Simulation summary

PBE+D3(BJ) predicts that ScSb₃Se₄Te₂ in No. 160 (+1% [0001] uniaxial strain) (remark: doubtful: the gap is so narrow that the bands may be inverted) has an electron band mass of 0.15 mₑ.

PBE+D3 predicts that AlBAs2 in P3m1 has an E_form of 0.0 eV per atom.

PET-MAD-S 1.6 (machine-learned potential) gives CuHfF₆ in No. 2 (remark: doubtful) a softest optical mode frequency at q = 0 (negative if unstable) of 101.3 cm⁻¹.

MACE-MPA-0 (machine-learned potential) gives CdSnO3 in C2/m (-2.4% biaxial strain in the (100) plane) a volume per atom of 14 Å^3/atom.

DFT (LDA) predicts that In2AlAs2Sb in Imm2 (remark: without LO-TO splitting) has a top zone-centre optical mode of 334 cm⁻¹.

DFT-PBE predicts that Hf₃Ti₅Si₈ in No. 6 ((001) plane strained biaxially by +1%) (remark: doubtful: the average over energy may be far from the value at the Fermi level itself, and can even change the other way) has a density of states N(E) averaged over approximately E_F ± 0.4 eV of 0.401 states/eV per atom.

GFN1-xTB (tight binding) predicts that zinc-blende SnGe ((001) plane strained biaxially by +3%) has a volume per atom of 29 Å^3/atom.

GFN1-xTB (tight binding) predicts that SnSi₄Ge₅ in No. 160 has a volume per atom of 24 Å^3/atom.

DFT-PBEsol predicts that Ag in No. 225 has a volume per atom of 17 Å^3/atom. In the lab, Ag (Fm-3m) shows a volume of 17.06 Å³/atom (diffraction).

PBE+D3(BJ) gives W2MoReS8 in Cm (+2% biaxial strain in the (100) plane, other dimensions held) a density of states N(E) averaged over approximately E_F ± 0.4 eV of 0.246 states/eV per atom, a strain energy E_s of 9.760 meV per atom and an average in-plane stress (tensile positive) of 4.461 GPa.

DFT-PBE predicts that ZrTaNb₂N₄ in No. 156 has a density of states N(E) averaged over approximately E_F ± 0.2 eV of 0.214 states/eV per atom.

GLLB-SC predicts that Zr₂N₂O in No. 139 (at 4.5 GPa) has a calculated direct gap E_g,dir of 3.743 eV.

DFT (LDA) gives Hf₈O₁₃ in No. 148 (remark: doubtful) a hole eff. mass (directional harmonic avg.) of 0.686 mₑ.

DFT-PBE gives Fe₂Co₃Ag₃ in No. 99 an E_form of 0.2 eV per atom.

PBE+D3(BJ) gives Pt₃Ni₂Ge₂Si₃ in No. 65 (at 4 GPa) an a-axis length of 3.930 angstrom, a lattice constant b of 26.82 angstrom, a c of 2.683 angstrom, a crystallographic density D_x of 10.94 g/cm3, a nearest-neighbor distance averaged over all atoms of 2.412 angstrom and a shortest center-to-vertex distance in the Si coordination polyhedron of 2.339 angstrom.

DFT-PBE predicts that BaGaGeH in P3m1 has a C44 of 33.16 GPa, a polycrystalline Poisson's ratio ν (Hill average) of 0.190, a v_L (polycrystal) of 4.027 km s⁻¹, a transverse elastic wave velocity in the polycrystal of 2.491 km s⁻¹ and an elastic-constant Debye temperature T_D of 290.5 K.

DFT-PBE gives Pd₄GeSi in No. 174 ((0001) plane strained biaxially by -2.25%) a density of states N(E) averaged over approximately E_F ± 0.4 eV of 0.233 states/eV per atom, a strain energy E_s of 7.204 meV per atom and an average in-plane stress (tensile positive) of -3.478 GPa.

PET-OMAD-S (machine-learned potential) gives WO3 in Pm-3m (+1% biaxial strain in the (001) plane, other dimensions held) a strain energy E_s of 5.467 meV per atom and an average in-plane stress (tensile positive) of 6.177 GPa.

DFT-PBE predicts that CdRuPBi in No. 160 has a density of states N(E) averaged over approximately E_F ± 0.2 eV of 0.591 states/eV per atom and a mean magnitude of the group velocity on the Fermi surface of 4.706 10⁵ m/s.

MACE-MPA-0+D3(BJ) (machine-learned potential) predicts that PbAs₂Nb₂O₉ in No. 139 has a volume per atom of 13 Å^3/atom.

PW91 predicts that WVN₂ in No. 156 has a volume per atom of 11 Å^3/atom.

PBE+D4 gives w-BN in P63mc (-1.2% biaxial strain in the (0001) plane) (remark: without LO-TO splitting) a top zone-centre optical mode of 1137 cm⁻¹. Measurements on unstrained BN (hexagonal, AA' stacking, P63/mmc) find a highest zone-centre phonon of 1366 cm⁻¹ (Raman spectroscopy).

DFT-HSE06 gives a two-dimensional structure of V₂O₅ (uniaxial strain ε_xx = +1.5%, x ∥ shortest lattice vector) a calculated energy band gap of 3.6 eV.

DFT-r2SCAN predicts that Cs₂InAlH₆ in No. 225 has an electron band mass of 0.53 mₑ.

MACE-MPA-0 (machine-learned potential) gives Li₂ThN₂ in No. 147 a volume per atom of 13 Å^3/atom. Experiment gives Li2ThN2 (P-3) a volume of 13.11 Å³/atom (diffraction).

DFT (LDA) gives CdZnAl₄O₈ in No. 216 an electron band mass of 0.31 mₑ.

DFT (LDA) gives AgCu in No. 123 (-3% [001] uniaxial strain) a volume per atom of 14 Å^3/atom.

WC gives Ge2Sb2Se5 in Cm an E_form of -0.2 eV per atom.

rVV10 gives TiSTe in No. 156 a volume per atom of 24 Å^3/atom.

DFT-PBEsol gives InAl₂Sb₃ in No. 119 a softest optical mode frequency at q = 0 (negative if unstable) of 44.36 cm⁻¹.

HSE06@PBE gives a two-dimensional structure of Bi₂S₃ an electron affinity (EA) of 5.2 eV.

DFT-PBE gives Ba₂TiVS₆ in No. 164 ((0001) plane strained biaxially by +2.25%) (remark: doubtful) a density of states N(E) averaged over approximately E_F ± 0.2 eV of 0.338 states/eV per atom.